First-principles data

Task: estimate the hybrid DFT (HSE06) result for the (110) intermetallic Ti$_{5}$In$_{4}$ surface [I4/mmm] (14.3-Å-thick slab).
Answer: calculated band gap 0.0 eV

Task: estimate the DFT-PBEsol result for a Nb atom occupying a Ta lattice site (Nb$_\text{Ta}$) in titanium tantalum indium carbide Ti$_{3}$TaIn$_{2}$C$_{2}$ [P3m1] (on 1 of 4 sublattice sites).
Answer: density of states within about 0.4 eV of the Fermi level 0.375 states/eV per atom

Task: estimate the r2SCAN+D4 result for O substituting for F (site 1 of 3) in CuZnF5 [C2/c] (1 in 20) (remark: not the ground state).
Answer: net spin moment of the cell 9 μB and largest spin moment on one atom 1.250 μB

Q: What does PBEsol+D3(BJ) give for a Ge atom occupying a P lattice site (Ge$_\text{P}$) in H$_{6}$PNO$_{4}$ [I$\bar{4}$2d] (on 1 of 4 sublattice sites) (remark: doubtful: it includes the strain energy of another functional's geometry)?
A: The substitution energy is 5.0 eV.

Task: estimate the rVV10 result for Pt$_{4}$Se$_{5}$STe$_{2}$ [P1].
Answer: volume 23 Å³ per atom

Q: What does DFT (r2SCAN) give for the strontium iridium rhodium oxide SrIrRhO$_{6}$ [P312] (remark: doubtful)?
A: The mean distance from Ir to its 6 nearest neighbours is 1.939 Å.

Q: What does DFT (r2SCAN) give for a neutral Mn-on-Ge antisite in Ba3MnGe2O8 [P-3m1] (28-atom cell, from the pure elements)?
A: The formation energy is 0.5 eV.

Q: What does DFT (r2SCAN) give for intermetallic MgLaPt [P4/nmm]?
A: The lattice constant a is 4.248 Å, the lattice constant c is 7.839 Å, the density is 8.412 g/cm³, the mean distance to the nearest neighbour is 2.934 Å and the shortest distance between two atoms is 2.850 Å.

Task: estimate the r2SCAN+D3(BJ) result for a sheet of W2S3Te [P2/m] (1 layer) (remark: doubtful).
Answer: electron affinity 3.3 eV

Q: What does DFT (r2SCAN) give for a neutral Fe vacancy defect (Vac$_\text{Fe}$) (site 2 of 3) in intermetallic Mn$_{3}$Fe$_{3}$Ga$_{2}$ [Pmmm] (relative to the pure elements, supercell of 32 atoms) (remark: doubtful)?
A: The formation energy is 1.0 eV.

Q: What does r2SCAN+D3(BJ) give for HfSn$_{2}$S$_{2}$Se$_{4}$ [C2/m]?
A: The hole mass (harmonic mean over directions) is 0.482 m_e.

Task: estimate the DFT (LDA) result for a neutral Te-on-Pb antisite (site 3 of 7) in Pb7S3Se3Te [Cm] (42-atom cell).
Answer: calculated gap between filled and empty levels 0.078 eV

Q: What does DFT (r2SCAN) give for In$_{3}$P$_{2}$As [P6$_{3}$mc]?
A: The formation energy is -0.4 eV per atom.

Q: What does DFT (LDA) give for the (010) Ge$_{5}$Si surface [P2$_{1}$/m] (4.0 Å film with H-terminated surfaces) (remark: doubtful: it includes the strain energy of another functional's geometry)?
A: The surface energy relative to the bulk and H2 molecules is 0.251 J/m².

Task: estimate the DFT (r2SCAN) result for a neutral As vacancy defect (Vac$_\text{As}$) (next to 2 Cd and 2 Zn) in cesium cadmium zinc arsenide CsCdZn$_{3}$As$_{3}$ [Pmm2] (supercell of 32 atoms) (remark: doubtful: the moment doesn't fit the electron count, so bands are partly filled on this k-mesh).
Answer: net spin moment of the cell 0.556 μB and largest spin moment on one atom 0.087 μB

Task: estimate the mBEEF result for the magnesium yttrium telluride MgY$_{4}$Te$_{5}$ [I4/m].
Answer: calculated band gap 0.0 eV

Q: What does DFT-PBEsol give for a (110)-oriented surface of rubidium mercury oxide Rb$_{2}$HgO$_{2}$ [I4/mmm] (5.8-Å-thick slab)?
A: The ionization energy is 3.7 eV.

Q: What does DFT-PBEsol give for Pt substituting for Ge in orthorhombic Cu2GeSe3 [Imm2] (1 in 5) (remark: doubtful: it relaxed to a cell whose proportions differ from the given one's by over 8%)?
A: The density of states within about 0.4 eV of the Fermi level is 0.299 states/eV per atom.

Task: estimate the DFT (r2SCAN) result for the (10-10) surface of YAgAl [P-62m] (18.6 Å film).
Answer: density of states within about 0.2 eV of the Fermi level 0.653 states/eV per atom

Task: estimate the DFT-PBEsol result for a neutral C self-interstitial (C$_\text{i}$) in YRu$_{2}$GeC [Cmcm] (relative to the pure elements, supercell of 30 atoms).
Answer: formation energy 1.6 eV

Task: estimate the OFR2 result for intermetallic Pt$_{3}$Pd$_{4}$Au [C2/m].
Answer: density of states within about 0.4 eV of the Fermi level 1.511 states/eV per atom

Q: What does vdW-DF3-opt2 give for SnReS4 [Cm]?
A: The density of states within about 0.4 eV of the Fermi level is 0.337 states/eV per atom.

Task: estimate the DFT (r2SCAN) result for intermetallic FePd$_{3}$ [I4/mmm].
Answer: density of states within about 0.4 eV of the Fermi level 0.656 states/eV per atom, spin polarisation near the Fermi level -40.42 % and largest spin moment on one atom 3.570 μB
In the lab, FePd3 (ordered AuCu3 type, Pm-3m) shows an ordered moment of 2.73 μB (for Fe).

Q: What does HSE12 give for the cesium platinum mercury bromide Cs$_{2}$PtHgBr$_{6}$ [I4/mmm]?
A: The calculated band gap is 2.3 eV.